C15 NpFe2 (Fd-3m): calculated and measured properties

Volume
- calculated, PBE: 14.45 Å³/atom
- calculated, r2SCAN: 15.74 Å³/atom
- measured: 15.19 Å³/atom (diffraction)

Net moment
- calculated, r2SCAN: 0.02 μB/atom
- calculated, PBE: 0.097 μB/atom
- measured: 0.867 μB (saturation moment per atom, cubic Laves phase (MgCu2 type), magnetization)